{"compound": "TiN–ZnS(110) interface", "method": "r2SCAN with HSE06 band edges", "remark": "this method failed a lab check: a barrier's change between two contacts on one III–V crystal; this method failed a lab check: a barrier's change between two nitrides or other such compounds on Si or Ge", "n-type Schottky barrier height [eV]": 1.24, "p-type Schottky barrier height [eV]": 2.11}
{"compound": "In0.3125Ga0.6875As0.1875Sb0.8125/AlAs0.1875Sb0.8125 on GaSb(001)", "method": "HSE06 + spin-orbit coupling", "conduction band lineup (AlAs0.1875Sb0.8125 measured from In0.3125Ga0.6875As0.1875Sb0.8125) [eV]": 0.666, "valence band lineup (In0.3125Ga0.6875As0.1875Sb0.8125 measured from AlAs0.1875Sb0.8125) [eV]": 0.482, "calculated E_g(In0.3125Ga0.6875As0.1875Sb0.8125) [eV]": 0.292, "calculated E_g(AlAs0.1875Sb0.8125) [eV]": 1.44}
{"compound": "GaN with a Si0.7Sr0.3O1.7 overlayer", "method": "dielectric-dependent PBE0", "remark": "a learned potential made the glass", "calculated insulator bandgap E_g [eV]": 7.92}
{"compound": "I41/amd ScVO4(100) on I41/amd LuVO4(100)", "method": "r2SCAN+rVV10 with HSE06 band edges", "valence band lineup (ScVO4 measured from LuVO4) [eV]": 0.154, "conduction band lineup (ScVO4 measured from LuVO4) [eV]": -0.128}
{"compound": "TiAl–ZnSe(001) interface", "method": "r2SCAN meta-GGA", "interfacial energy σ [J/m²]": 0.308}
{"compound": "NaCl(100) [Fm-3m] on top of NdS2(100) [P21/c]", "method": "r2SCAN+rVV10", "work of separation (WoS) [J/m²]": 0.742, "minimum atom–atom distance between film and substrate [Å]": 2.68, "interfacial dipole [eV]": -1.67}
{"compound": "cubic HfO2", "space_group": "Fm-3m", "method": "r2SCAN meta-GGA", "mean atomic volume [A^3/atom]": 11, "measured": "volume 11.15 Å³/atom (diffraction)"}
{"compound": "CdSe(11-20) [P63mc] on top of MgSb2O6(001) [P42/mnm]", "method": "r2SCAN+rVV10", "work of separation (WoS) [J/m²]": 1.02, "minimum atom–atom distance between film and substrate [Å]": 2.14, "interfacial dipole [eV]": -0.405}
{"compound": "NiSb(0001) [P63/mmc] contact on CaCrO4(110) [I41/amd]", "method": "r2SCAN+rVV10 with HSE06 band edges", "remark": "this method failed a lab check: a barrier's change between two metals on one substrate", "n-type Schottky barrier height [eV]": 0.299, "p-type Schottky barrier height [eV]": 3.26}
{"compound": "P-3m1 SiTe2(01-11) on Fm-3m NaBr(100)", "method": "r2SCAN+rVV10", "minimum atom–atom distance between film and substrate [Å]": 3.29, "interfacial dipole [eV]": 0.327}
{"compound": "ErAs–GaP(001) interface", "method": "r2SCAN meta-GGA", "interfacial energy σ [J/m²]": 0.704}
{"compound": "AlxGa1−xN (x = 0.6875)/AlN heterojunction grown on In0.14Al0.86N(10−10)", "method": "HSE06 + spin-orbit coupling", "conduction band lineup (AlN measured from Al0.6875Ga0.3125N) [eV]": 0.463, "calculated E_g(Al0.6875Ga0.3125N) [eV]": 4.59, "calculated E_g(AlN) [eV]": 5.41}
{"compound": "BaF2(110) [Fm-3m]/CuAlS2(110) [I-42d]", "method": "r2SCAN+rVV10 with HSE06 band edges", "valence band lineup (BaF2 measured from CuAlS2) [eV]": -3.54, "conduction band lineup (BaF2 measured from CuAlS2) [eV]": 2.16}
{"compound": "I-42m Zr3GeO8(001) on Pnma LaBO3(101)", "method": "r2SCAN+rVV10", "work of separation (WoS) [J/m²]": 1.31, "minimum atom–atom distance between film and substrate [Å]": 1.56, "interfacial dipole [eV]": 1.65}
{"compound": "Si1−xGex (x = 0.1875)/Si0.4375Ge0.4375Sn0.125 heterojunction grown on Si(110)", "method": "HSE06 + spin-orbit coupling", "calculated E_g(Si0.8125Ge0.1875) [eV]": 0.955}
{"compound": "Pd–In2AsP(110) interface", "method": "r2SCAN with HSE06 band edges", "remark": "this method failed a lab check: a barrier's change between two contacts on one III–V crystal; this method failed a lab check: a barrier's change between two nitrides or other such compounds on Si or Ge", "n-type Schottky barrier height [eV]": -0.0178, "p-type Schottky barrier height [eV]": 0.769}